First-principles data

Calculations on NbTi (space group Pm-3m, cubic) with LDA yield a volume of 16.4 Å³/atom.

With PBE+D4, we obtain for BaMgSe<sub>2</sub> (space group R-3m, rhombohedral) (at 4 GPa) (remark: doubtful) a wavenumber of the lowest-lying optical phonon at the Brillouin zone centre (negative if imaginary) of 116.6 cm-1.

With PBE, we obtain for Ta<sub>2</sub>Mo<sub>2</sub>S<sub>5</sub>Se<sub>3</sub> (space group Pm, monoclinic) (+1% biaxial strain in the (001) plane) (remark: doubtful) a density of states within about 0.4 eV of the Fermi energy of 0.448 states/eV per atom.

Calculations on In2GaAl3N6 (space group Cm) (+0.75% biaxial strain in the (001) plane) with PBE yield a volume of 12.6 Å³/atom.

With PBE+D3(BJ), we obtain for TiTaTe<sub>4</sub> (space group P-3m1, trigonal) (-4.5% uniaxial strain along [11-20]) an average strain perpendicular to the loading direction of 1.371 %.

With PBEsol+D3(BJ), we obtain for B<sub>3</sub>PSb<sub>2</sub> (space group P3m1, trigonal) a calculated lowest direct bandgap of 1.007 eV.

Calculations on Se (space group P3<sub>1</sub>21, trigonal) (+1.5% shear strain between [11-20] and [1-100]) with PBE+D3(BJ) yield a ΔE vs. the undeformed cell of 0.227 meV per atom and a shear stress component of 0.195 GPa.

With PET-OMat-S (machine-learned potential), we obtain for Zr2PdNi (space group P4/mmm) a formation energy from the elements of -0.48 eV per atom.

Calculations on Sn<sub>3</sub>Si<sub>5</sub> (space group Cm, monoclinic) with LDA yield a density of states within about 0.4 eV of the Fermi energy of 0.115 states/eV per atom.

Calculations on GaAl<sub>2</sub>PAs<sub>2</sub> (space group P3m1, trigonal) (-1.2% biaxial strain in the (0001) plane) with PBEsol yield a ΔE vs. the undeformed cell of 3.444 meV per atom and an average in-plane stress (tensile positive) of -2.117 GPa.

With PBE, we obtain for InAlSb<sub>2</sub> (space group R3m, rhombohedral) an effective mass of electrons of 0.04 m0.

Calculations on CrNiSe2 (space group P-3m1) (at 5 GPa) with r2SCAN yield a calculated E<sub>gap</sub> of 0.00 eV.

Calculations on MgCd<sub>2</sub>ZnS<sub>4</sub> (space group P3m1, trigonal) with SevenNet-l3i5 (machine-learned potential) yield a G<sub>Hill</sub> of 17.83 GPa, a VRH Young's modulus of 48.36 GPa, an elastic modulus C<sub>11</sub> of 78.73 GPa, an elastic modulus C<sub>12</sub> of 45.27 GPa, an elastic modulus C<sub>13</sub> of 39.45 GPa and an elastic modulus C<sub>33</sub> of 98.26 GPa.

Calculations on Ni<sub>8</sub>GeSi<sub>7</sub> (space group Cm, monoclinic) (+0.8% biaxial strain in the (001) plane) with PBEsol yield a volume of 12.1 Å³/atom.

With PBE+D3(BJ), we obtain for W<sub>2</sub>Mo<sub>2</sub>S<sub>3</sub>Se<sub>5</sub> (space group P3m1, trigonal) (+1.5% biaxial strain in the (0001) plane) an effective mass of electrons of 0.72 m0.

With r2SCAN, we obtain for LiLaIn6 (space group P4/mmm) (remark: doubtful: the k-mesh, or the interpolation on it, may be too coarse; without LO-TO splitting) a highest optical phonon frequency at Γ of 210 cm-1.

With PET-OMAD-S (machine-learned potential), we obtain for Y<sub>3</sub>Sc<sub>2</sub>AlN<sub>6</sub> (space group P3m1, trigonal) a bulk modulus K of 184 GPa.

Calculations on SnGe<sub>7</sub>Si<sub>2</sub> (space group R3m, rhombohedral) with GFN1-xTB (tight binding) yield an elastic modulus C<sub>33</sub> of 124.9 GPa and an elastic modulus C<sub>44</sub> of 27.82 GPa.

With LDA, we obtain for BN (space group P6<sub>3</sub>/mmc, hexagonal) (started as NiAs type) (remark: doubtful: it includes the strain energy of another functional's geometry) a relative energy vs. the wurtzite polymorph of 1724 meV per atom.

Calculations on LiFeVO<sub>4</sub> (space group Cmcm, orthorhombic) with r2SCAN yield a calculated E<sub>CBM</sub> − E<sub>VBM</sub> over the mesh k-points only (may exceed the true E<sub>g</sub>, taken as 0 if below 0.1 eV) of 0.65 eV.

Calculations on CSi7 (space group P3m1) with PBEsol yield a ρ of 2.483 g/cc, an avg. NN distance r<sub>NN</sub> of 2.178 Å, a length of lattice vector a of 3.633 Å, a cell length c of 12.21 Å and a C-site bond length averaged over the 4 nearest neighbours of 2.102 Å.

With PBEsol+D3(BJ), we obtain for Cs2HgCl4 (space group P21) (remark: doubtful: it relaxed to a cell whose proportions differ from the given one's by over 8%) a hole conductivity effective mass (directional harmonic mean) of 0.940 m0.

Calculations on W2TiVO8 (space group Pmmm) (+3% biaxial strain in the (001) plane) with PW91 (remark: doubtful) yield a density of states within about 0.4 eV of the Fermi energy of 0.684 states/eV per atom.

Calculations on MgPb<sub>2</sub>Zn<sub>3</sub>S<sub>6</sub> (space group P4/mmm, tetragonal) with PBE yield a ρ of 5.257 g/cc, an avg. NN distance r<sub>NN</sub> of 2.532 Å, a length of lattice vector a of 3.863 Å, a cell length c of 17.51 Å and a Zn-site bond length averaged over the 6 nearest neighbours of 2.760 Å.

Calculations on Hf<sub>2</sub>ZrSiO<sub>8</sub> (space group I-4m2, tetragonal) (-0.75% biaxial strain in the (001) plane) with r2SCAN yield an effective mass of electrons of 0.61 m0.

Calculations on SrSeO<sub>4</sub> (space group F-43m, cubic) with HSE06@PBE yield a calculated E<sub>gap</sub> of 4.77 eV.

Calculations on a sheet of FeBr2 (+1% biaxial strain in its plane) with LDA yield a workfunction of 5.09 eV.

With PBE, we obtain for MgZnO<sub>2</sub> (space group R-3m, rhombohedral) a calculated E<sub>gap</sub> of 2.66 eV. As measured, MgZnO2 (alloy, P63mc) has a band gap of 4.5 eV (film).

Calculations on SnGe5Si2 (space group P3m1) (-1.5% uniaxial strain along [0001]) with PBEsol yield a volume of 23.1 Å³/atom.

Calculations on Hf2Zr2SnSe10 (space group R-3m) with MACE-MPA-0 (machine-learned potential) (remark: doubtful: it relaxed to a cell whose proportions differ from the given one's by over 8%; without LO-TO splitting) yield a highest optical phonon frequency at Γ of 205 cm-1.

With HSE06@PBE, we obtain for SnSiO4 (space group P63mc) a calculated lowest direct bandgap of 4.904 eV.

With PBEsol, we obtain for PbCdSSe (space group R3m) (+1% uniaxial strain along [0001]) a length of lattice vector a of 4.058 Å, a cell length c of 20.13 Å, a ρ of 7.471 g/cc, an avg. NN distance r<sub>NN</sub> of 2.815 Å, a shortest Se–neighbor distance in the first coordination shell of 2.840 Å and a longest Se bond length in the first coordination shell of 3.009 Å.